BLYP gives MoN$_{2}$Ta [P-6m2, #187] (external pressure of 6 GPa) a volume of 10.8 Å³/atom. PET-OMAD-S (machine-learned potential) gives GaIn$_{2}$P$_{3}$ [Imm2, #44] (-1.6% [010] uniaxial strain) (remark: without LO-TO splitting) a top optical phonon of 361 cm-1. RPBE gives double perovskite Ba$_{2}$NbO$_{6}$Sc (remark: without LO-TO splitting) a top optical phonon of 740 cm-1. PET-OMAD-S+D3(BJ) (machine-learned potential) gives Mo$_{4}$S$_{4}$Se$_{3}$Te [P3m1, #156] a lowest optical phonon at the zone centre (negative if imaginary) of 23.07 cm⁻¹. PBEsol gives CaMoO$_{6}$Pb$_{2}$ [Fm-3m, #225] a density of 7.688 g/cm³, a mean distance to the nearest neighbour of 2.138 Å, a lattice constant a of 8.235 Å and a mean distance from the Pb site to its 12 nearest neighbours of 2.916 Å. GFN1-xTB (tight binding) predicts that As$_{3}$In$_{4}$P [I-42m, #121] has a lowest optical phonon at the zone centre (negative if imaginary) of 18.85 cm⁻¹. MACE-MPA-0 (machine-learned potential) gives C$_{6}$Si$_{5}$Ta [P3m1, #156] (remark: without LO-TO splitting) a top optical phonon of 848 cm-1. SevenNet-l3i5 (machine-learned potential) gives HfTiW2Mo2 [Imm2] (+1% biaxial strain in the (001) plane) a volume of 18.0 Å³/atom. PBE predicts that SnWO5 [Pm] (remark: doubtful) has a mean electron mass of 0.52 m_e. rev-vdW-DF2 predicts that SSeZr [P3m1, #156] has a bulk modulus of 36 GPa. GW (G₀W₀@PBE) gives CsCl-type CsBr [Pm-3m] (-1.2% biaxial strain in the (110) plane) a calculated band gap of 6.94 eV. Experimentally, unstrained CsBr (Pm-3m) has a band gap of 7.3 eV. PBEsol gives MoN$_{2}$Ti [P6$_{3}$/mmc, #194] ((0001) in-plane biaxial strain of +2%, no out-of-plane cell relaxation) a density of states within about 0.2 eV of the Fermi level of 0.620 states/eV per atom, an energy relative to the unstrained cell of 16.95 meV/atom and a mean in-plane stress, positive in tension of 13.75 GPa. PBE gives Ba$_{2}$O$_{6}$PbZr [P4/mmm, #123] (biaxially strained by +1% in the (110) plane) a calculated band gap of 1.16 eV. PBEsol gives NiPt [R-3m] a net moment of 0.49 μB/atom. Experimentally, Ni0.5Pt0.5 (alloy, Fm-3m) has a saturation moment per atom of 0.22 μB (average moment per atom). PBE+D3(BJ) predicts that Mo2SSe3 [P3m1] has a volume of 19.0 Å³/atom. PBE gives Cd$_{5}$Hg$_{3}$S$_{7}$Se [R3m, #160] (+3% [0001] uniaxial strain) a lattice constant a of 4.200 Å, a lattice constant c of 85.54 Å, a density of 5.593 g/cm³, a mean distance to the nearest neighbour of 2.598 Å, a shortest distance from S to its first shell of neighbours of 2.585 Å and a longest distance from S to its first shell of neighbours of 2.620 Å. HSE06@PBE predicts that Al$_{4}$As$_{3}$Sb [P-43m, #215] has a calculated smallest direct gap of 1.337 eV. PBEsol gives HfO$_{2}$PbS [P4/mmm, #123] (external pressure of 9 GPa) a lowest optical phonon at the zone centre (negative if imaginary) of -101.7 cm⁻¹. PBE+D3(BJ) predicts that PdTaNbS6 [Cm] (+2.25% uniaxial strain along [010], other dimensions held) has a density of states within about 0.2 eV of the Fermi level of 0.134 states/eV per atom, an energy relative to the unstrained cell of 4.723 meV/atom and a uniaxial stress, positive in tension of 3.820 GPa. AM05 gives Ba3P [P63/mcm] a volume of 50.6 Å³/atom. SevenNet-0 (machine-learned potential) predicts that GeMoSi$_{5}$W$_{2}$ [Cm, #8] (-1.5% [001] uniaxial strain) has an energy relative to the unstrained cell of 1.429 meV/atom and a uniaxial stress, positive in tension of -2.196 GPa. PBEsol predicts that hcp Ni [P63/mmc] has a net moment of 0.64 μB/atom. Measurements on Ni (Fm-3m) find a saturation moment per atom of 0.6 μB (bulk value). PBEsol gives S$_{4}$SnSr$_{2}$ [Ama2, #40] a mean electron mass of 0.41 m_e. PBE gives cubic lead titanium oxide a volume of 12.5 Å³/atom. In the lab, PbTiO3 (P4mm) shows a volume of 12.63 Å³/atom (diffraction). LDA gives In$_{4}$N$_{3}$Sb [P3m1, #156] (external pressure of 2 GPa) a density of states within about 0.2 eV of the Fermi level of 0.245 states/eV per atom. PBE predicts that BFeMo [Fmmm, #69] has a lattice constant a of 4.546 Å, a lattice constant b of 7.486 Å, a lattice constant c of 7.654 Å, a density of 8.293 g/cm³ and a mean distance to the nearest neighbour of 2.275 Å. GW (G₀W₀@PBE) gives LiNbO3-type ZnGeO3 [R3c] a calculated band gap of 2.99 eV. PBEsol predicts that VN (vanadium(III) nitride) [Fm-3m, #225] has a volume of 8.4 Å³/atom. When it is measured, the volume is 8.82 Å³/atom (293 K, diffraction). r2SCAN predicts that AlNbRu$_{6}$ [P4/mmm, #123] ((001) in-plane biaxial strain of +3.6%, no out-of-plane cell relaxation) has a density of states within about 0.2 eV of the Fermi level of 1.415 states/eV per atom, an energy relative to the unstrained cell of 59.87 meV/atom and a mean in-plane stress, positive in tension of 17.51 GPa. LDA gives beta-cristobalite silicon(IV) oxide [I-42d, #122] (biaxially strained by +1.5% in the (001) plane) a volume of 15.1 Å³/atom. Experimentally, unstrained SiO2 (P3221) has a volume of 12.56 Å³/atom (diffraction). TPSS predicts that Ba$_{2}$FeTaO$_{6}$ (barium iron tantalate) [Fm-3m, #225] has a largest spin moment on one atom of 1.604 μB. PBE+U gives Al$_{3}$FeLi$_{4}$O$_{8}$ [R-3m, #166] a net moment of 0.31 μB/atom.